Calculations on NiRb$_{2}$As$_{2}$ [C2/c] with HSE12 yield a computed widest gap in the density of states around E$_{F}$ of 1.921 eV and a computed energy gap between occupied and unoccupied states of 1.921 eV.

With RS-DDH, we obtain for ordered LiCl$_{0.75}$Br$_{0.25}$ [Pm-3m] a computed widest gap in the density of states around E$_{F}$ of 8.639 eV and a computed energy gap between occupied and unoccupied states of 8.639 eV.

Calculations on the point defect Na$_{Li}$ in trigonal LiKSO$_{4}$ (sublattice concentration 1/6) with DFT-r2SCAN yield a computed widest gap in the density of states around E$_{F}$ of 5.962 eV and a computed energy gap between occupied and unoccupied states of 5.962 eV.

With DFT-HSE06, we obtain for Ni substituting for Zn (site 2 of 2) in MgZn3O4 [C2/m] (8.33% Ni) a computed widest gap in the density of states around E$_{F}$ of 2.561 eV, a computed energy gap between occupied and unoccupied states of 2.561 eV, a net μ$_{spin}$ per cell of 2 μB and a max. atomic spin moment m$_{s}$ of 1.741 μB. In the lab, MgZn3O4 (alloy, P63mc) shows a band gap of 3.83 eV (film, optical absorption).